Simulation summary

| crystal | space group | case | functional | remark | result | experiment |
|---|---|---|---|---|---|---|
| tetragonal Fe | I4/mmm | +0.8% biaxial strain in the (001) plane | DFT-r2SCAN | - | calculated E_gap 0.00 eV | unstrained Fe (Im-3m): band gap 0 eV (a metal, no gap) |
| hexagonal BSb | P6̄m2 | - | rev-vdW-DF2 | - | mean atomic volume 22.9 Å3/atom | - |
| orthorhombic S₃SeSn₄ | Imm2 | -3% uniaxial strain along [100] | HSE06@PBE | doubtful: the step to a band edge, which was taken from another method's bands, may not hold here | calculated smallest direct gap 0.674 eV | SnS0.75Se0.25 (alloy, orthorhombic, Pnma): smallest direct gap 1.2 eV (film, UV-Vis transmission) |
| TeSe5 | C2 | C2 order with 17% unlike pairs | DFT (LDA) | doubtful: it includes the strain energy of another functional's geometry | relative energy vs. the C2 ordering with 33% heteroatomic pairs 2.868 meV per atom | - |
| O₅V₂ | - | ultrathin sheet, +3% uniaxial strain along a shortest lattice vector, other dimensions held | DFT-PBE | - | energy difference ΔE with respect to the unstrained lattice 6.881 meV per atom; σ2D (uniaxial, tensile positive) 2.542 N/m | - |
| gamma-N₄Si₃ | Fd3̄m | +0.75% biaxial strain in the (001) plane | r2SCAN+D3(BJ) | - | energy difference ΔE with respect to the unstrained lattice 1.732 meV per atom; mean in-plane stress (negative in compression) 4.625 GPa | - |
| AlGa3P4 | Cm | - | DFT-PBE | doubtful: it includes the strain energy of another functional's geometry | formation energy -0.43 eV per atom | - |
| Al4S3Se3 | P2/m | -1.5% uniaxial strain along [100] | PBE+D3(BJ) | doubtful | harmonic average of the effective mass of holes over crystal directions 0.592 m_0 | - |